{"compound": "orthorhombic Cs2PdP2", "space_group": "Cmcm", "method": "HSE06 hybrid DFT", "theoretical VBM–CBM gap [eV]": 1.54}
{"compound": "monoclinic Si2O3(OH)2", "space_group": "C2", "method": "r2SCAN+rVV10", "density [g/cc]": 2.22, "energy relative to the most stable decomposition products [meV atom⁻¹]": 30, "atomization energy per atom [eV atom⁻¹]": 5.53, "measured": "Si2O3(OH)2 (monoclinic, P2/c): density = 2060 kg/m³"}
{"compound": "tetragonal Sr4Bi2O", "space_group": "I4/mmm", "method": "r2SCAN+rVV10", "cell volume per atom [Å3/atom]": 31.2}
{"compound": "monoclinic K2Y4Cu4Se9", "space_group": "C2/m", "method": "HSE06 hybrid DFT", "theoretical VBM–CBM gap [eV]": 1.59}
{"compound": "tetragonal Ca2CuO2Cl2 (CCOC)", "space_group": "I4/mmm", "method": "mBJ", "theoretical minimum direct gap minus fundamental gap with the modified Becke–Johnson potential [eV]": 0.11}
{"compound": "monoclinic TlAlAs2O6", "space_group": "P2_1", "method": "r2SCAN+rVV10", "net spin moment [μ_B/atom]": 0.00}
{"compound": "orthorhombic Ru3O5F", "space_group": "Cmmm", "method": "DFT (PBE)", "E_form [eV atom⁻¹]": -1.05}
{"compound": "orthorhombic NpRuZn", "space_group": "Imma", "method": "DFT (PBE)", "cell volume per atom [Å3/atom]": 17.1}
{"compound": "tetragonal Li5AlO4 (pentalithium aluminate)", "space_group": "I-42m", "method": "r2SCAN meta-GGA", "theoretical direct gap E_g^dir [eV]": 6.05}
{"compound": "Sr4TeS3", "space_group": "R-3m", "method": "r2SCAN+rVV10", "net spin moment [μ_B/atom]": 0.00}
{"compound": "orthorhombic FeO(OH) (iron(III) oxyhydroxide)", "space_group": "Fdd2", "method": "r2SCAN+U", "bulk elastic modulus [GPa]": 156, "measured": "FeO(OH) (Pnma): bulk modulus = 112.3 GPa (powder, energy-dispersive XRD in a multi-anvil press to 7.5 GPa)"}
{"compound": "triclinic Hg7Al2Cl8", "space_group": "P-1", "method": "r2SCAN+D4", "cell volume per atom [Å3/atom]": 27.4}